- C₄H₁₀NO₅Re (Pca2₁), at a pressure of 2 GPa: rVV10 average volume per atom 8.5 Å³ per atom; vs measured: C4H10NO5Re (Pca21) at ambient pressure: volume 9.40 Å³/atom (100 K, diffraction)
- PbB2O4 (Cccm): MACE-MPA-0 (machine-learned potential) average volume per atom 11.5 Å³ per atom
- Cd₂LaNi (Cmcm), uniaxial strain ∥ [010]: -0.75%: r²SCAN average volume per atom 21.6 Å³ per atom
- ordered In₁.₇₅Ga₀.₂₅AsBi (Pm), uniaxial strain ∥ [010]: +0.5%: r²SCAN average volume per atom 32.6 Å³ per atom
- Nb₃MoAl₂B₂ (P3m1): TPSS average volume per atom 14.9 Å³ per atom
- K2NiF4-type dicalcium germanate (I4/mmm), +1.5% (001) biaxial strain: HSE average volume per atom 11.9 Å³ per atom; vs measured: unstrained Ca2GeO4 (Pnma): volume 14.46 Å³/atom (295 K, diffraction)
- PtPdIn4 (P4/mmm): GGA-PBEsol average volume per atom 21.4 Å³ per atom
- C10H10O4S2 (P-1), at 2 GPa: HSE06+D3 average volume per atom 9.0 Å³ per atom; vs measured: C10H10O4S2 (P-1) at ambient pressure: volume 10.29 Å³/atom (296 K, diffraction)
- NiCu (Pm-3m): GGA-PBEsol average volume per atom 10.8 Å³ per atom
- SnPb₃Se₂Te₂ (Cmmm): r²SCAN average volume per atom 31.7 Å³ per atom
- LaZn₂Si₂N (P4/mmm): MACE-MPA-0 (machine-learned potential) average volume per atom 16.4 Å³ per atom
- ordered Ba₀.₅Ca₁.₅Rh₃Cu (R3m), uniaxial strain ∥ [0001]: -3.6%: HSE12s average volume per atom 17.6 Å³ per atom
- Cs₃AsF₆ (Fm3̄m): HSE average volume per atom 23.1 Å³ per atom
- AgNaVF6 (F-43m): LDA average volume per atom 15.5 Å³ per atom
- Mn₄GeC₂As (P6̄m2): r²SCAN average volume per atom 11.4 Å³ per atom
- ordered In₀.₇₅Al₀.₂₅P₀.₅Sb₀.₅ (C2): PET-MAD-S 1.6+D3(BJ) (machine-learned potential) average volume per atom 28.2 Å³ per atom
- CuAg₅ (Cmmm), -1.5% (001) biaxial strain: r²SCAN average volume per atom 16.3 Å³ per atom
- ordered GaAsSe₁.₅Te₁.₅ (P2/m), uniaxial strain ∥ [010]: -1%: PET-MAD-S 1.6 (machine-learned potential) average volume per atom 26.1 Å³ per atom
- Sn3Zr2SSe9 (P3m1): HSE06+D3 average volume per atom 26.0 Å³ per atom
- NaHTe (P2₁/m): BEEF-vdW average volume per atom 24.9 Å³ per atom
- DyPdAl₂ (Cmcm): GGA-PBEsol average volume per atom 18.6 Å³ per atom
- YTiPd₆ (Pmm2): SevenNet-l3i5 (machine-learned potential) average volume per atom 16.7 Å³ per atom
- C8H4Cr2S8P2 (Cmce): rVV10 average volume per atom 19.9 Å³ per atom
- Pt₃Cu₂ (R3̄m): EAM (force field) average volume per atom 13.3 Å³ per atom
- ordered In₀.₂₅Al₀.₇₅Sb₀.₅As₀.₅ (R3m): GAM average volume per atom 29.1 Å³ per atom
- Ca₂Zn₅Al₂ (P4/mmm): optPBE-vdW average volume per atom 20.7 Å³ per atom
- tungsten mononitride (Pnma): vdW-DF-cx average volume per atom 10.1 Å³ per atom; vs measured: WN (P-6m2): volume 10.23 Å³/atom (diffraction)
- Sn₃Si₄C₃ (R3m): PET-OMat-S (machine-learned potential) average volume per atom 18.1 Å³ per atom
- MgLaAlO₄ (Aem2): MACE-MPA-0 (machine-learned potential) average volume per atom 13.6 Å³ per atom
- Ti₄CrC₂N₃ (I4mm): HSE (remark: not the ground state; doubtful) average volume per atom 9.5 Å³ per atom
- BaSeP₂O₈ (C2/m), -3% (001) biaxial strain: r²SCAN average volume per atom 13.3 Å³ per atom
- Sc₂GeO₅ (C2/c), uniaxial strain ∥ [010]: -1%: r²SCAN average volume per atom 12.6 Å³ per atom; vs measured: unstrained Sc2GeO5 (C2/c): volume 12.69 Å³/atom (diffraction)